Calculated properties

Compound, Space group, System, Method, Remark, Result, measured
RaCd2Sb2, P-3m1, at 2 GPa, r2SCAN, -, "calculated direct gap Eg,dir 0.326 eV", -
KRb2F3, I4/mmm, -, r2SCAN, -, "calculated direct gap Eg,dir 3.968 eV", -
AgIn2AsTe2, I-4m2, -, r2SCAN, doubtful: the gap is so narrow that the bands may be crossed or inverted, "calculated direct gap Eg,dir 0.083 eV", -
GaAl3N4, P-4m2, -2.4% biaxial strain in the (001) plane, PBEsol, -, "calculated direct gap Eg,dir 3.338 eV", "Al0.75Ga0.25N (alloy, wurtzite, P63mc): band gap = 5.25 eV (film, 300 K, deep-UV photoluminescence)"
ordered MgSe0.25Te0.75, I-42m, "+1.6% biaxial strain in the (001) plane, other dimensions held", HSE06, -, "calculated direct gap Eg,dir 2.948 eV", -
MgAs2O6, P-31m, -0.8% uniaxial strain along [11-20], TPSS, -, "calculated direct gap Eg,dir 3.241 eV", -
ordered Sn0.5Ge0.5O2, Pmn21, -, DD-RSH-CAM, -, "calculated direct gap Eg,dir 4.517 eV", -
Na2SeO4, I-42m, -, r2SCAN0+SOC, -, "calculated direct gap Eg,dir 7.173 eV", -
BeZnTe2, Pmn21, -, GW (G0W0@r2SCAN), -, "calculated direct gap Eg,dir 2.850 eV", -
BaAu2SiSe2Te2, C2, on the lattice of BaAg2SiSe2Te2, HSE06, -, "calculated direct gap Eg,dir 0.908 eV", -
LiMgP, R-3m, -, evGW@r2SCAN, -, "calculated direct gap Eg,dir 3.493 eV", -
ordered In0.25Ga0.75P, P3m1, -2.4% biaxial strain in the (10-10) plane, HSE06, -, "calculated direct gap Eg,dir 1.422 eV; E_strained − E_unstrained 14.29 meV per atom; mean biaxial stress (tension positive) -4.512 GPa", -
Al2TeSe4, I4/m, -, GW (G0W0@HSE06), -, "calculated direct gap Eg,dir 3.145 eV", -
Pb3SnS3Se, R3m, -, HSE06, doubtful: the cell may not be fully relaxed, "calculated direct gap Eg,dir 0.538 eV", -
Ta2O5, Cmmm, at 4.5 GPa, HSE06, -, "calculated direct gap Eg,dir 4.197 eV", "Ta2O5 (Amm2) at ambient pressure: band gap = 4.0 eV (powder, diffuse reflectance)"
Li2Tl2STe3, C2, +0.5% biaxial strain in the (001) plane, r2SCAN, -, "calculated direct gap Eg,dir 0.921 eV", -